Calculated properties

We ran hybrid DFT (HSE06) on Cl6RbSn2Tl (R3) and found that its mean electron mass is 0.80 electron masses.
We ran DFT (r2SCAN) on ordered AgCl0.75Br0.25 (I-42m) (-1.5% strain applied along the [001] axis) (remark: without LO-TO splitting) and found that its top optical phonon is 194 cm⁻¹.
When AlMg3O6Sc (R3m) is calculated with DFT-PBEsol, the volume is 11 Å³ per atom.
When Mo2Si (P-31m) is calculated with DFT-PBEsol, the energy of formation is 0.3 eV per atom.
We ran BEEF-vdW on MgSSe2Zn2 (I-4m2) and found that its elastic constant C13 is 44.00 GPa, its elastic constant C33 is 76.48 GPa, its elastic constant C44 is 29.60 GPa, its Poisson's ratio (Hill average) is 0.313, its longitudinal speed of sound in a polycrystal is 4.598 km/s and its transverse speed of sound in a polycrystal is 2.398 km/s.
When HfZr3 (Pmm2) is calculated with SOGGA, the volume is 22 Å³ per atom.
When Sn2YZn (P4/nmm) (ε_biax = +1% in the (001) plane, all other strains zero) is calculated with hybrid DFT (HSE06), the theoretical band gap is 0.0 eV.
We ran r2SCAN+SOC on In2IrMg4Pt (P-6m2) and found that its theoretical band gap is 0.0 eV.
When ordered CdSi0.5Ge0.5N2 (I-4) is calculated with DFT-PBEsol, the hole mass (harmonic mean over directions) is 1.052 m_e, the shear modulus (Hill average) is 80.30 GPa, the Young's modulus (Hill average) is 208.7 GPa, the highest zone-centre vibration of the computed cell is 831.7 cm⁻¹, the energy of mixing from CdGeN2 and CdSiN2 in the I-42d structure is 3.864 meV/atom and the Poisson's ratio (Hill average) is 0.300.
We ran HSE03 on V5Zn (Cmmm) and found that its volume is 13 Å³ per atom.
When Cr5Ga2Hf (P-4m2) is calculated with MACE-MPA-0 (machine-learned potential), the shear modulus (Hill average) is 89.08 GPa, the Young's modulus (Hill average) is 225.1 GPa, the elastic constant C11 is 315.4 GPa, the elastic constant C12 is 60.05 GPa, the elastic constant C13 is 100.7 GPa and the elastic constant C33 is 273.6 GPa.
When trigonal BaSi2 (+1.2% strain applied along the [0001] axis) is calculated with rSCAN, the density of states within about 0.2 eV of the Fermi level is 0.270 states/eV per atom and the mean Fermi velocity is 5.668 10⁵ m/s.
When Li5PS (P4/mmm) is calculated with SCAN (remark: doubtful: the cell isn't fully relaxed), the volume is 14 Å³ per atom.
When AgBa2Ca6Zn3 (I4mm) is calculated with r2SCAN+SOC (remark: doubtful: it includes the strain energy of another functional's geometry), the energy of formation is -0.2 eV per atom.
As measured, unstrained MnTe (NiAs type, P63/mmc) has an ordered moment of 5 μB (for Mn). When MnTe (Cmc21) (+0.8% strain applied along the [100] axis) is calculated with PBEsol+SOC, the largest spin moment on one atom is 4.027 μB and the largest orbital moment on one atom, in size is 0.036 μB.
When Mg2CdZn2O5 (R3m) is calculated with DFT-PBEsol, the energy of formation is -1.8 eV per atom.
As measured, Al (Fm-3m) has a plasma energy of 14.76 eV (Drude fit to measurements, epsilon infinity taken as 1) and a product of resistivity and mean free path of 7.6 10⁻¹⁶ Ω m² (single crystal, by Fuchs' model, residual resistivity against thickness). When Al (Fm-3m) is calculated with DFT-PBEsol, the density of states within about 0.2 eV of the Fermi level is 0.385 states/eV per atom, the mean Fermi velocity is 14.91 10⁵ m/s, the Drude plasma energy (mean over directions) is 12.40 eV and the resistivity times mean free path, ρλ (mean over directions) is 5.045 10⁻¹⁶ Ω m².
We ran PET-MAD-S 1.6 (machine-learned potential) on GaAl2PAs2 (I-4m2) (+1% uniaxial strain along [001]) and found that its mean lattice thermal conductivity at 300 K is 34.13 W/(m K), its lattice thermal conductivity across the c axis at 300 K is 38.51 W/(m K) and its mean lattice thermal conductivity at 300 K with a single isotope of each element is 34.62 W/(m K).
When GaInO3 (Cmc21) is calculated with SevenNet-0+D3(BJ) (machine-learned potential), the energy of formation is -1.8 eV per atom.
We ran DFT (r2SCAN) on RbNaMgCl4 (I4mm) and found that its lowest optical phonon at the zone centre (negative if imaginary) is -70.45 cm⁻¹, its mean electronic relative permittivity is 2.475, its long-wavelength refractive index (mean over directions) is 1.573 and its birefringence (extraordinary less ordinary index) is -0.008.
When Ir3V (P63/mmc) is calculated with DFT-PBEsol, the theoretical band gap is 0.0 eV.
We ran B3LYP on BGaN2 (P-4m2) and found that its volume is 9 Å³ per atom.
When B19 AuCd (Pmma) is calculated with DFT (LDA), the density of states within about 0.4 eV of the Fermi level is 0.287 states/eV per atom.
We ran BEEF-vdW on AlAsNi5 (P4/mmm) and found that its density of states within about 0.2 eV of the Fermi level is 0.229 states/eV per atom.